Q: What does TM give for Mn3Pt in Pm-3m (spins parallel) (remark: doubtful: the cell isn't fully relaxed)?
A: The D(E) averaged from about 0.2 eV below to about 0.2 eV above E_F is 1.126 states/eV per atom, the average band velocity magnitude at E_F is 3.563 10⁵ m/s, the spin polarisation near the Fermi level is 13.41 % and the highest spin magnetic moment among all atomic sites is 0.942 μB.
Experiment gives Mn3Pt (Pm-3m) an ordered moment of 3 μB (for Mn, give or take 0.3, at 77 K, by neutron diffraction, on a powder).

Q: What does optB88-vdW give for Ti2PSb in P63/mmc (+2% uniaxial strain along [11-20])?
A: The D(E) averaged from about 0.2 eV below to about 0.2 eV above E_F is 0.417 states/eV per atom, the E_strained − E_unstrained is 3.119 meV per atom and the σ (uniaxial, tension positive) is 2.607 GPa.

Task: estimate the LDA result for Ti4RuRh in P4/mmm.
Answer: D(E) averaged from about 0.2 eV below to about 0.2 eV above E_F 0.783 states/eV per atom

Q: What does HISS give for Ta8Ge in I4/mmm?
A: The D(E) averaged from about 0.2 eV below to about 0.2 eV above E_F is 0.622 states/eV per atom.

Task: estimate the rSCAN result for Hf2Ir5Mn in Amm2.
Answer: D(E) averaged from about 0.2 eV below to about 0.2 eV above E_F 0.609 states/eV per atom, spin polarisation near the Fermi level 9.32 % and highest spin magnetic moment among all atomic sites 3.674 μB

Q: What does PBEsol+SOC give for FePt2Zn in P4/mmm (+1.2% biaxial strain in the (001) plane)?
A: The D(E) averaged from about 0.2 eV below to about 0.2 eV above E_F is 0.488 states/eV per atom, the highest spin magnetic moment among all atomic sites is 2.959 μB and the largest absolute orbital contribution to an atom's magnetic moment is 0.063 μB.

Task: estimate the LDA result for La2AgAuSn4 in Amm2.
Answer: D(E) averaged from about 0.2 eV below to about 0.2 eV above E_F 0.437 states/eV per atom

Task: estimate the optB88-vdW result for Mg2AlSi2 in Immm (+0.8% uniaxial strain along [010]).
Answer: D(E) averaged from about 0.2 eV below to about 0.2 eV above E_F 0.358 states/eV per atom

Task: estimate the HSE06 result for Cr2MoVN4 in P-6m2 (-0.75% biaxial strain in the (0001) plane).
Answer: D(E) averaged from about 0.2 eV below to about 0.2 eV above E_F 0.326 states/eV per atom, E_strained − E_unstrained 2.539 meV per atom and mean biaxial stress (tension positive) -6.065 GPa

Q: What does EV93 give for CmO2 in Fm-3m (-1% biaxial strain in the (111) plane) (remark: doubtful)?
A: The D(E) averaged from about 0.2 eV below to about 0.2 eV above E_F is 0.663 states/eV per atom, the average band velocity magnitude at E_F is 1.939 10⁵ m/s and the spin polarisation near the Fermi level is 100 %.

Task: estimate the SCAN result for LaIrPdSb2 in P4/nmm (-4.5% uniaxial strain along [001]).
Answer: D(E) averaged from about 0.2 eV below to about 0.2 eV above E_F 0.420 states/eV per atom

Q: What does r²SCAN give for TiTa7 in P4/mmm (+2% uniaxial strain along [001])?
A: The D(E) averaged from about 0.2 eV below to about 0.2 eV above E_F is 1.475 states/eV per atom, the E_strained − E_unstrained is 2.758 meV per atom and the σ (uniaxial, tension positive) is 2.173 GPa.

Task: estimate the TPSS result for PdAu4Ag in F-43m.
Answer: D(E) averaged from about 0.2 eV below to about 0.2 eV above E_F 0.333 states/eV per atom

Task: estimate the GGA-PBEsol result for RuSi in P4/nmm.
Answer: D(E) averaged from about 0.2 eV below to about 0.2 eV above E_F 0.511 states/eV per atom, average band velocity magnitude at E_F 3.787 10⁵ m/s, polycrystalline shear modulus in the Voigt-Reuss-Hill approximation 79.33 GPa, E_Hill 213.0 GPa, elastic stiffness coefficient c11 291.6 GPa and elastic stiffness coefficient c12 247.0 GPa

Q: What does r²SCAN+SOC give for Y2AsTe in R-3m (remark: doubtful)?
A: The D(E) averaged from about 0.2 eV below to about 0.2 eV above E_F is 0.373 states/eV per atom and the average band velocity magnitude at E_F is 6.128 10⁵ m/s.

Q: What does LDA give for Cu3TlS6 in Cmmm?
A: The D(E) averaged from about 0.2 eV below to about 0.2 eV above E_F is 0.745 states/eV per atom.